DFT results

[r2SCAN meta-GGA] intermetallic Zr2Al in #140 (remark: without LO-TO splitting): top optical phonon = 363 cm-1
[DFT (PBEsol)] intermetallic CaZnGa6 in #123 (remark: without LO-TO splitting): top optical phonon = 210 cm-1
[DFT (PBEsol)] Mg2WCu3 in P4/mmm (remark: without LO-TO splitting): top optical phonon = 264 cm-1
[r2SCAN meta-GGA] CoAlSi in P21/m, at 9 GPa (remark: without LO-TO splitting): top optical phonon = 498 cm-1
[DFT-LDA] molybdenum bromide (MoBr6) in #148 (remark: without LO-TO splitting): top optical phonon = 235 cm-1
[r2SCAN meta-GGA] α-Ti in #194 (remark: without LO-TO splitting): top optical phonon = 170 cm-1
[SevenNet-l3i5 (machine-learned potential)] Mg2GeO4 in #74 (remark: without LO-TO splitting): top optical phonon = 740 cm-1; vs experiment: Mg2GeO4 (Fd-3m): highest zone-centre phonon = 777 cm⁻¹ (powder, Raman)
[r2SCAN meta-GGA] MgNiO2 in I41/amd (remark: not the ground state; without LO-TO splitting): top optical phonon = 508 cm-1
[rVV10] TiZr2S3Se3 in #156 (remark: without LO-TO splitting): top optical phonon = 321 cm-1
[PET-OMat-S (machine-learned potential)] sodium lithium gallium iodide (Na2LiGaI4) in #139 (remark: without LO-TO splitting): top optical phonon = 192 cm-1
[PBEsol+D3(BJ)] ordered In0.5Ga0.5P0.25As0.75 in #156, 6 GPa (remark: without LO-TO splitting): top optical phonon = 363 cm-1
[PET-MAD-S 1.6 (machine-learned potential)] cubic perovskite RbCaH3 (remark: without LO-TO splitting): top optical phonon = 1131 cm-1
[r2SCAN meta-GGA] Rb4I3BrF4 in #38, uniaxial strain ∥ [001]: +0.5% (remark: without LO-TO splitting): top optical phonon = 262 cm-1
[HSE06 hybrid DFT] stannite Cu2CdSiTe4, uniaxial strain ∥ [100]: -3% (remark: without LO-TO splitting): top optical phonon = 371 cm-1
[PET-OMat-S (machine-learned potential)] lanthanum scandium sulfide (La3ScS) in #221 (remark: without LO-TO splitting): top optical phonon = 323 cm-1
[PET-OMAD-S+D3(BJ) (machine-learned potential)] intermetallic TiAuIn in #216 (remark: without LO-TO splitting): top optical phonon = 214 cm-1
[SevenNet-0 (machine-learned potential)] cesium sodium rhodium chloride (CsNa2RhCl6) in #148, 6 GPa (remark: without LO-TO splitting): top optical phonon = 309 cm-1
[r2SCAN meta-GGA] ordered Cd0.4Mg0.6S0.6Se0.4 in #44 (remark: without LO-TO splitting): top optical phonon = 374 cm-1
[DFT (PBEsol)] Mg4HfSnO8 in F-43m (remark: without LO-TO splitting): top optical phonon = 765 cm-1
[BEEF-vdW] intermetallic NbAu in #123 (remark: without LO-TO splitting): top optical phonon = 174 cm-1
[DFT (PBEsol)] LaThN2I in #11, 2 GPa (remark: without LO-TO splitting): top optical phonon = 604 cm-1
[PET-OMat-S (machine-learned potential)] intermetallic TiRuAl2 in #216, 8 GPa (remark: without LO-TO splitting): top optical phonon = 387 cm-1
[rVV10] Bi3SbS3Te3 in #6, -2.4% strain along [010], no Poisson relaxation (remark: without LO-TO splitting): top optical phonon = 224 cm-1
[DFT (PBEsol)] Al7NP3As3 in #160 (remark: without LO-TO splitting): top optical phonon = 688 cm-1